When CuBa2HgO4 [P4/mmm] ((001) biaxial strain, ε = +3%) is calculated with LDA (remark: without LO-TO splitting), the top optical phonon is 625 cm⁻¹. When In6GaSb7 [R3m] is calculated with SevenNet-0 (machine-learned potential), the volume is 35.6 Å³ per atom. When B4N3P [Cm] is calculated with r²SCAN, the calculated smallest direct gap is 2.330 eV. When Fe3Si [Pm-3m] is calculated with GGA-PBEsol, the density of states within about 0.2 eV of the Fermi level is 0.878 states/eV per atom, the mean Fermi velocity is 2.179 10⁵ m/s, the spin polarisation near the Fermi level is -50.08 %, the elastic constant C11 is 245.5 GPa, the elastic constant C12 is 190.7 GPa and the elastic constant C44 is 128.2 GPa. When antimony(III) sulfide (Sb2S3) [C2/m] ((001) biaxial strain, ε = -3%) is calculated with r2SCAN+D3(BJ), the volume is 25.1 Å³ per atom. As measured, unstrained Sb2S3 (Pnma) has a volume of 24.30 Å³/atom (diffraction). We ran GGA-PBE on orthorhombic zinc germanium dinitride (under uniaxial strain of +3% in the [010] direction) and found that its hole mass (harmonic mean over directions) is 0.432 m_e, its energy relative to the unstrained cell is 7.368 meV/atom and its uniaxial stress, positive in tension is 6.787 GPa. When Zn2La [P6/mmm] is calculated with r²SCAN, the density of states within about 0.2 eV of the Fermi level is 1.022 states/eV per atom and the mean Fermi velocity is 3.318 10⁵ m/s. We ran BLYP on FeCoPdNi [Pmmm] and found that its density of states within about 0.2 eV of the Fermi level is 0.681 states/eV per atom, its mean Fermi velocity is 3.755 10⁵ m/s, its spin polarisation near the Fermi level is -56.42 % and its largest spin moment on one atom is 2.817 μB. We ran PET-OMat-S+D3(BJ) (machine-learned potential) on hafnium(IV) selenide (HfSe2) [P42/nmc] (under 1.5 GPa pressure) and found that its volume is 22.9 Å³ per atom. We ran rev-vdW-DF2 on boron nitride (BN) [P-6m2] (under uniaxial strain of -3% in the [11-20] direction) and found that its volume is 8.6 Å³ per atom. When unstrained BN (F-43m) is measured, the volume is 5.91 Å³/atom (diffraction). When GeHf2N4 [R3m] is calculated with SevenNet-0 (machine-learned potential), the lowest optical phonon at the zone centre (negative if imaginary) is 41.19 cm⁻¹. When Ga4Tl4SSe7 [P3m1] is calculated with r2SCAN+D3(BJ), the energy of formation is -0.43 eV per atom.